When orthorhombic CoWMo2Si8 (space group Immm, orthorhombic) is calculated with DFT (r2SCAN), the computed band-gap energy is 0.00 eV.
We ran DFT-LDA on the (100) facet of orthorhombic LiC (space group Immm, orthorhombic) (9.1 Å thin film) and found that its electron affinity χ is 3.02 eV.
We ran PET-OMat-S (machine-learned potential) on V_{N}^× (site 8 of 8) in monoclinic Ge2SiN4 (space group Pm, monoclinic) (28 atoms per supercell, pure elements as reference) and found that its E_form is 2.20 eV.
We ran DFT-LDA on the (11-20) facet of trigonal Si3Ge2Sn (space group P3m1, trigonal) (6.0 Å thick hydrogen-passivated film) and found that its IP is 4.80 eV.
When Hf_{Zr}^× in monoclinic ordered Hf0.5Zr0.5O2 (space group P2_1/m, monoclinic) (simulation box of 24 atoms) is calculated with DFT (PBEsol), the mean radial displacement of the defect's first coordination shell (positive outward) is -0.015 angstrom and the largest displacement of a host atom is 0.017 angstrom.
We ran DFT (r2SCAN) on tetragonal Pt3Rh5 (space group I4/mmm, tetragonal) and found that its cell volume per atom is 14.3 Å³/atom.
We ran WC on the (11-20) surface of Sn2SbCl (space group R-3m) (4.5 Å film) and found that its γ_surf is 0.34 J m-2.
When monoclinic ordered Sn0.75Ge0.25F2 (space group C2, monoclinic) is calculated with SevenNet-0 (machine-learned potential), the cell volume per atom is 19.0 Å³/atom.
We ran DFT (r2SCAN) on Ga_{Pt} in hexagonal NaPt3B (space group P6/mmm, hexagonal) (site fraction 1/18) and found that its DOS near E_F (about ±0.4 eV) is 0.244 states/eV per atom.
We ran DFT (PBEsol) on Bi_{Si} in gamma-Ni2SiO4 (site fraction 1/4) (remark: doubtful) and found that its ΔE_sub is 5.66 eV.
We ran HSE06@PBE on a 2D sheet of monoclinic ordered SnPtS3.5Se0.5 (space group Cm, monoclinic) (2-layer) and found that its computed band-gap energy is 2.07 eV.
When rhombohedral Ni3S2 (space group R32, rhombohedral) is calculated with DFT (PBEsol), the cell volume per atom is 12.8 Å³/atom. In experiments on it, the volume is 13.50 Å³/atom (diffraction).
When Bi substituting for Zr in Ti2ZrS6 (space group P-3m1) (1 in 4) is calculated with vdW-DF (remark: doubtful), the net spin magnetization integrated over the cell is 0.389 Bohr magnetons and the largest on-site spin moment is 0.044 Bohr magnetons.
When V_{Ca}^× in tetragonal CaN2 (space group I4/mmm, tetragonal) (simulation box of 24 atoms) is calculated with r2SCAN+D3(BJ), the DOS near E_F (about ±0.4 eV) is 0.443 states/eV per atom.
We ran PET-OMAD-S (machine-learned potential) on the (001) surface of rock-salt TiN (space group Fm-3m) (6.4 Å film) and found that its γ_surf is 1.35 J m-2.
We ran PBE+D2 on Se_{N} (site 3 of 4) in monoclinic Si2GeN4 (space group P2_1/m, monoclinic) (site fraction 1/16) and found that its net spin magnetization integrated over the cell is 1 Bohr magnetons and its largest on-site spin moment is 0.207 Bohr magnetons.
We ran DFT (PBEsol) on hexagonal ordered InGa0.5Al0.5O3 (space group P-6m2, hexagonal) and found that its length of lattice vector a is 3.290 angstrom and its c is 11.96 angstrom.
When Te_{Se} in trigonal TiSSe (space group P3m1, trigonal) (site fraction 1/9) is calculated with SevenNet-l3i5 (machine-learned potential) (remark: doubtful: it includes the strain energy of another functional's geometry), the ΔE_sub is 0.61 eV.
When a sheet of Hf3ZrSe8 is calculated with DFT (PBE), the electron affinity χ is 5.02 eV.
When Mo_{i}^× in hexagonal ordered W0.5Mo0.5S2 (space group P-6m2, hexagonal) (simulation box of 24 atoms) is calculated with B3LYP (remark: doubtful), the net spin magnetization integrated over the cell is 0.500 Bohr magnetons and the largest on-site spin moment is 0.131 Bohr magnetons.
We ran DFT (PBEsol) on Cu4Al (space group R-3m) and found that its length of lattice vector a is 2.620 angstrom, its c is 30.57 angstrom, its D_calc is 7.709 g/cc, its ⟨d_NN⟩ is 2.526 angstrom and its minimum interatomic distance is 2.510 angstrom.
When cubic ordered ZnTe0.75Se0.25 (space group P-43m, cubic) is calculated with MACE-MPA-0 (machine-learned potential), the modulus of rigidity (Hill average) is 21.19 GPa, the E_Hill is 55.34 GPa, the maximum zone-centre vibrational frequency of the computational cell is 175.9 cm⁻¹, the excess enthalpy over a mechanical mixture of F-43m ZnTe and F-43m ZnSe is 16.59 meV atom⁻¹, the Poisson's ratio (Voigt–Reuss–Hill average) is 0.306 and the longitudinal sound velocity v_l (polycrystalline) is 3.777 km s⁻¹.
When monoclinic ordered Ge0.5Sn1.5SiN4 (space group Pm, monoclinic) is calculated with DFT (r2SCAN) (remark: doubtful: it includes the strain energy of another functional's geometry), the ΔH_f is -0.25 eV/atom.
We ran DFT (PBE) on the (10-10) facet of trigonal ordered Sn0.5Ge0.5 (space group P-3m1, trigonal) (7.6 Å thick hydrogen-passivated film) and found that its surface formation energy with respect to the bulk and H2 molecules is 0.259 J m-2.
We ran DFT (r2SCAN) on the (100) surface of Pb2SnSe3 (space group I4/mmm) (8.6 Å film) and found that its ⟨d_NN⟩ is 2.848 angstrom, its geometric slab thickness excluding atomic radii is 6.492 angstrom and its minimum interatomic distance is 2.803 angstrom.
We ran DFT (PBEsol) on the (11-20) surface of MoN (space group P63/mmc) (4.2 Å film) and found that its γ_surf is 2.69 J m-2.
We ran DFT (PBEsol) on the (11-20) facet of rhombohedral ordered Ga0.75Al0.25P0.5As0.5 (space group R3m, rhombohedral) (7.9 Å thin film) and found that its γ_surf is 0.78 J m-2.
We ran DFT (r2SCAN) on the (100) facet of orthorhombic Ga3PSb2 (space group Imm2, orthorhombic) (4.2 Å thin film) and found that its γ_surf is 0.49 J m-2.
When V_{Sb}^× (site 1 of 2) in monoclinic ordered AlAs0.5Sb0.5 (space group Cm, monoclinic) (simulation box of 32 atoms) is calculated with hybrid DFT (HSE06), the net spin magnetization integrated over the cell is 1 Bohr magnetons and the largest on-site spin moment is 0.130 Bohr magnetons.
When the (010) surface of HfVSi4 (space group Amm2) (5.3 Å film) is calculated with DFT (PBE), the DOS near E_F (about ±0.2 eV) is 0.742 states/eV per atom.
When the (11-20) facet of rhombohedral ordered Cd0.5Zn0.5O (space group R3m, rhombohedral) (5.1 Å thin film) is calculated with DFT (r2SCAN), the IP is 5.74 eV.
When monoclinic NaLiCO3 (space group C2/m, monoclinic) is calculated with r2SCAN+D3(BJ) (remark: doubtful: it includes the strain energy of another functional's geometry), the ΔH_f is -1.87 eV/atom.